monoclinic HfSi2O6 in C2, +1.6% biaxial strain in the (001) plane, other dimensions held
functional: PBE
⟨d_NN⟩: 1.669 Å
minimum first-shell coordination distance d_min of Si: 1.632 Å
longest Si bond length in the first coordination shell: 1.640 Å

AlB3N4 in Imm2, at 3 GPa
functional: r2SCAN+D3(BJ)
electron effective mass: 0.56 m₀

orthorhombic Pb2TiSnO6 in Pmm2, +1% uniaxial strain along [100], other dimensions held
functional: r2SCAN
harmonic average of the effective mass of holes over crystal directions: 0.609 m₀
energy relative to the unstrained structure: 1.027 meV/atom
stress along the uniaxial loading direction (positive for tension): 2.443 GPa

monoclinic CsSbO2 in C2/c
functional: PBE
remark: doubtful
harmonic average of the effective mass of holes over crystal directions: 3.134 m₀

CsCl-type RhMg in Pm-3m
functional: PBE
mean atomic volume: 15.2 Å3/atom
observed: volume 14.88 Å³/atom (diffraction)

tetragonal SnCSi6 in P-42m
functional: SevenNet-l3i5 (machine-learned potential)
mean atomic volume: 19.0 Å3/atom

orthorhombic Fe3Co3Pt2 in Pmmm
functional: r2SCAN
net magnetization: 1.88 μB/atom

willemite-II Si3N4 in I-43d
functional: PBEsol
E_f: -1.17 eV atom⁻¹
observed: Si3N4 (β, P63): formation enthalpy -852 kJ/mol, or -1.261 eV/atom